Simulation summary

[DFT (r2SCAN)] alpha-germanium telluride [R3m], (0001)-plane biaxial strain: -1%: average volume per atom = 28 Å³/atom [experimental value: unstrained GeTe (Fm-3m): volume = 27.16 Å³/atom (diffraction)]
[DFT-PBE] LaNi2Si2 [I4/mmm]: average volume per atom = 16 Å³/atom
[MEAM (force field)] rock-salt TiC [Fm-3m], -0.5% uniaxial strain along [111]: average volume per atom = 11 Å³/atom [experimental value: unstrained TiC (Fm-3m): volume = 10.13 Å³/atom (diffraction)]
[optB88-vdW] cubic RhGa₃ [Pm3̄m]: theoretical band-gap energy = 0.0 eV
[PET-OMAD-S (machine-learned potential)] hexagonal KNbS₂ [P6₃/mmc] (remark: without LO-TO splitting): maximum zone-center phonon frequency (no LO-TO splitting) = 396 cm-1
[DFT-PBE] TiTaNb2C4 [P4/mmm]: average DOS within approximately ±0.2 eV of the Fermi level = 0.319 states/eV per atom
[DFT (r2SCAN)] B2 PdCu [Pm3̄m], (001)-plane biaxial strain: +2.4%: bulk resistivity at room temperature = 4 μΩ-cm [experimental value: unstrained PdCu (Pm-3m): resistivity = 5.48 μΩ cm (polycrystal, 295 K, resistometry)]
[DFT (r2SCAN)] trigonal Pt₂In₃ [P3̄m1]: basal-plane ρe-ph at 300 K = 7.804 μΩ-cm, phonon resistivity ρph parallel to c at T = 300 K = 14.51 μΩ-cm, λep = 0.223, electron mean free path λ (300 K) = 20.68 nm
[DFT (LDA)] MoRuSi [F-43m] (remark: without LO-TO splitting): maximum zone-center phonon frequency (no LO-TO splitting) = 319 cm-1
[MACE-MPA-0 (machine-learned potential)] Pt2CuAg [P4/mmm]: enthalpy of formation = 0.0 eV/atom
[EAM (force field)] tetragonal TaW₂ [I4/mmm]: polycrystalline shear modulus in the Voigt-Reuss-Hill approximation = 120.5 GPa, polycrystalline Young's modulus (Hill) = 313.6 GPa, elastic modulus C11 = 402.4 GPa, elastic modulus C12 = 192.7 GPa, elastic modulus C13 = 193.2 GPa, elastic modulus C33 = 400.8 GPa
[PET-OMAD-S (machine-learned potential)] A15 Ta₃Au [Pm3̄n]: bulk modulus K = 195 GPa